| formula | symmetry | case | functional | result | experimental value |
|---|---|---|---|---|---|
| tetragonal AuPO4 | I-4, #82 | - | DFT-HSE06 | a-axis length 5.918 Å; length of lattice vector c 4.341 Å; mass density 6.378 g/cm^3; mean nearest-neighbour distance 1.612 Å; average distance d_avg from P to the 4 nearest atoms 1.539 Å | - |
| hexagonal V3Mo5N8 | P-6m2, #187 | In incorporated on the Mo sublattice (site 1 of 3), 6.67% In-doped | DFT-r2SCAN | a-axis length 2.822 Å; length of lattice vector c 22.22 Å; average nearest-neighbor distance at the 6-coordinate dopant site 2.269 Å; change in average atomic volume 1.045 % | - |
| trigonal WTiMo2S8 | P3m1, #156 | Nb incorporated on the Mo sublattice (site 1 of 2), 1/6 substitution | r²SCAN+D3(BJ) | a-axis length 3.221 Å; length of lattice vector c 24.39 Å; average nearest-neighbor distance at the 6-coordinate dopant site 2.446 Å; change in average atomic volume 0.490 % | - |
| rhombohedral Pt3In4 | R-3m, #166 | Ga incorporated on the In sublattice (7-fold site), 1/16 substitution | DFT-r2SCAN | a-axis length 4.179 Å; length of lattice vector c 28.86 Å; average nearest-neighbor distance at the 7-coordinate dopant site 2.745 Å; change in average atomic volume -1.300 % | - |
| trigonal HfZr3Sb2As2 | P3m1, #156 | Zn incorporated on the As sublattice (next to 6 Zr), 1/8 substitution | DFT-r2SCAN | a-axis length 3.921 Å; length of lattice vector c 13.36 Å; average nearest-neighbor distance at the 6-coordinate dopant site 2.702 Å; change in average atomic volume 0.083 % | - |
| ScZrSi | P4/nmm | - | DFT-r2SCAN | a-axis length 4.060 Å; length of lattice vector c 7.463 Å; mass density 4.435 g/cm^3; mean nearest-neighbour distance 2.830 Å; shortest interatomic contact 2.810 Å | - |
| CdSnAs2 | P-4m2 | Se substituting for As, 1 in 16 | DFT-r2SCAN | a-axis length 4.307 Å; length of lattice vector c 6.169 Å; average nearest-neighbor distance at the 4-coordinate dopant site 2.745 Å; change in average atomic volume 0.837 % | - |
| Ag2HgSiS3Se | Cm | - | DFT-HSE06 | a-axis length 8.013 Å; b 7.917 Å; length of lattice vector c 7.089 Å; mass density 5.508 g/cm^3; mean nearest-neighbour distance 2.316 Å; angle β between the conventional lattice vectors a and c 123.8 degrees | - |
| tetragonal Ta4FeCu | P4/mcc, #124 | Cr incorporated on the Fe sublattice, 1/4 substitution | DFT-r2SCAN | a-axis length 6.238 Å; length of lattice vector c 4.922 Å; average nearest-neighbor distance at the 10-coordinate dopant site 2.595 Å; change in average atomic volume 0.911 % | - |
| triclinic In3GaPAs3 | P1, #1 | - | DFT-r2SCAN | a-axis length 4.203 Å; b 7.285 Å; length of lattice vector c 7.286 Å; mass density 5.286 g/cm^3; mean nearest-neighbour distance 2.517 Å; average distance d_avg from P to the 4 nearest atoms 2.535 Å | - |
| pyrochlore In2Ge2O7 | - | Sr incorporated on the In sublattice, 1/8 substitution | DFT-r2SCAN | a-axis length 9.799 Å; average nearest-neighbor distance at the 2-coordinate dopant site 2.362 Å; change in average atomic volume 1.884 % | - |
| tetragonal Cd3HgS4 | P-4m2, #115 | - | DFT-r2SCAN | a-axis length 4.169 Å; length of lattice vector c 11.76 Å | - |
| monoclinic Ga2AlNP2 | Cm, #8 | - | DFT-PBEsol | a-axis length 12.28 Å; b 3.619 Å; length of lattice vector c 10.16 Å | - |
| Sc6SiAs2Se3 | C2/m | - | DFT-r2SCAN | a-axis length 16.92 Å; b 3.859 Å; length of lattice vector c 7.774 Å | - |
| rhombohedral Ca3Gd4O9 | R3, #146 | Y incorporated on the Ca sublattice (site 2 of 3), 1/6 substitution | DFT-PBEsol | a-axis length 5.821 Å; length of lattice vector c 25.32 Å; average nearest-neighbor distance at the 3-coordinate dopant site 2.228 Å; change in average atomic volume 0.872 % | - |
| tetragonal Zn3SSe2 | I-4m2, #119 | - | DFT-HSE06 | a-axis length 3.967 Å; length of lattice vector c 16.82 Å; mass density 4.846 g/cm^3; mean nearest-neighbour distance 2.416 Å; shortest interatomic contact 2.375 Å | - |
| monoclinic Bi2Sb4STe8 | Cm, #8 | - | HSE06+D3 | a-axis length 20.67 Å; b 4.247 Å; length of lattice vector c 14.20 Å; mass density 6.747 g/cm^3; mean nearest-neighbour distance 2.970 Å; angle β between the conventional lattice vectors a and c 129.4 degrees | - |
| tetragonal La8Rh5Ag | I-4, #82 | Zr incorporated on the La sublattice (next to 1 Ag and 2 Rh), 1/16 substitution | DFT-r2SCAN | a-axis length 9.138 Å; length of lattice vector c 8.844 Å; average nearest-neighbor distance at the 3-coordinate dopant site 2.721 Å; change in average atomic volume -1.299 % | - |
| monoclinic K2Li2RhO4 | C2/m, #12 | - | DFT-r2SCAN | a-axis length 11.65 Å; b 3.233 Å; length of lattice vector c 5.963 Å | - |
| Zn4SnGeO8 | I-4m2 | - | DFT-PBEsol | a-axis length 6.015 Å; length of lattice vector c 8.504 Å | - |
| monoclinic Rb2SrZn2S4 | C2/m, #12 | - | DFT-r2SCAN | a-axis length 15.80 Å; b 4.072 Å; length of lattice vector c 7.990 Å; mass density 3.587 g/cm^3; mean nearest-neighbour distance 2.621 Å; angle β between the conventional lattice vectors a and c 111.2 degrees | - |
| tetragonal Yb2SnGe2 | P4/mbm, #127 | - | DFT-r2SCAN | a-axis length 7.351 Å | a = 7.403, c = 4.353 Å (single crystal, single-crystal XRD) |
| enargite-type Cu3PSe4 | - | Pb incorporated on the Cu sublattice (site 1 of 2), 1/12 substitution | DFT-r2SCAN | a-axis length 8.064 Å; b 6.621 Å; length of lattice vector c 6.387 Å; average nearest-neighbor distance at the 4-coordinate dopant site 2.925 Å; change in average atomic volume 4.502 % | - |
| SiSn | Cm | - | DFT-r2SCAN | a-axis length 14.17 Å; b 4.228 Å; length of lattice vector c 7.351 Å; angle β between the conventional lattice vectors a and c 99.83 degrees | - |